Task: estimate the PET-OMat-S (machine-learned potential) result for TaVO₅ in I4mm (at 4 GPa).
Answer: cell volume per atom 17.1 Å³ per atom
As measured, TaVO5 (Pnma) at ambient pressure has a volume of 16.19 Å³/atom (diffraction).